Simulation summary

[r2SCAN] Te4O9 (R-3, no. 148): computed band gap = 2.9 eV
[r2SCAN] nickel lead silicide (Ni2PbSi) (P21/c, no. 14), NSP calculation: volume = 15 Å³/atom
[r2SCAN] Cu3Au-type MnPt3: bulk modulus = 228 GPa
[r2SCAN] iron germanide (Fe7Ge) (P4/mmm, no. 123): bulk modulus = 155 GPa
[r2SCAN] scandium cobalt germanide (Sc2CoGe2) (C2/m, no. 12): shear modulus = 69 GPa, Young's modulus = 171 GPa
[HSE06] barium molybdenum oxide (Ba2MoO5) (P1, no. 1): formation energy = -2.6 eV/atom
[AFQMC on the volume (against r²SCAN)] Al4C2SeS (I-4, no. 82): correction by AFQMC to the volume = 0.1 %
[r²SCAN, by a search for non-collinear orders] Mn-Ni compound MnNi2 (I41/amd, no. 141): net moment with spins free to turn = 2.65 μB per formula unit
[r²SCAN+U+rVV10, from the elastic constants] niobium vanadium chloride (NbVCl6) (P-31m, no. 162): longitudinal sound speed of a polycrystal = 3.07 km/s, shear sound speed of a polycrystal = 1.78 km/s, Debye temperature from the elastic constants = 192 K
[r2SCAN] lithium sulfocyanate (Pnma, no. 62): magnetic moment = 0.0 μB/atom
[the RPA on formation and cohesion (on r²SCAN's orbitals)] Ca-Ni-In compound CaNiIn5 (P4/mmm, no. 123): cohesive energy by the RPA = 2.84 eV per atom
[r2SCAN] Ga2SiO5 (Pnnm, no. 58): bulk modulus = 144 GPa
[r²SCAN+rVV10] vanadium rhenium oxide (VRe2O9) (Cmc21, no. 36): density = 5.29 g/cm³, energy above competing phases = 15 meV/atom, cohesive energy = 5.81 eV/atom
[r²SCAN+U] yttrium manganese iron oxide (YMnFeO5) (Pbam, no. 55): computed least direct gap = 2.08 eV, computed band gap with spin-orbit coupling = 1.39 eV
[r2SCAN] Mn-Co-Ru compound Mn6CoRu (P4/mmm, no. 123): magnetic moment = 1.1 μB/atom
[diffusion Monte Carlo on cohesion (with LDA's fixed nodes, against r²SCAN)] barium calcium oxide (Ba2CaO3) (Fddd, no. 70): correction by diffusion Monte Carlo to the cohesive energy = -0.06 eV per atom
[r2SCAN] YNiIn2 (Cmcm): formation energy = -0.5 eV/atom
[r2SCAN] Ti-Mn compound TiMn3 (Cm, no. 8): bulk modulus = 73 GPa
[r2SCAN] NiAs-type BaO (P63/mmc): shear modulus = 30 GPa, Young's modulus = 79 GPa [experiment: BaO (Fm-3m): shear modulus 35.4 GPa]
[r2SCAN] MnIrO4 (I41md): bulk modulus = 270 GPa
[r2SCAN] La5Sn3 (P63/mcm), no spin: computed band gap = 0.0 eV
[r2SCAN] barium gadolinium zinc germanide (BaGdZn2Ge2) (P63/mmc, no. 194): shear modulus = 45.4 GPa, Young's modulus = 110 GPa
[r2SCAN] β-molybdenum digermanide (I4/mmm, no. 139): shear modulus = 151 GPa, Young's modulus = 353 GPa
[r2SCAN] ScHf4TaGe4 (P4/m), (100) surface: surface energy = 1.6 J/m2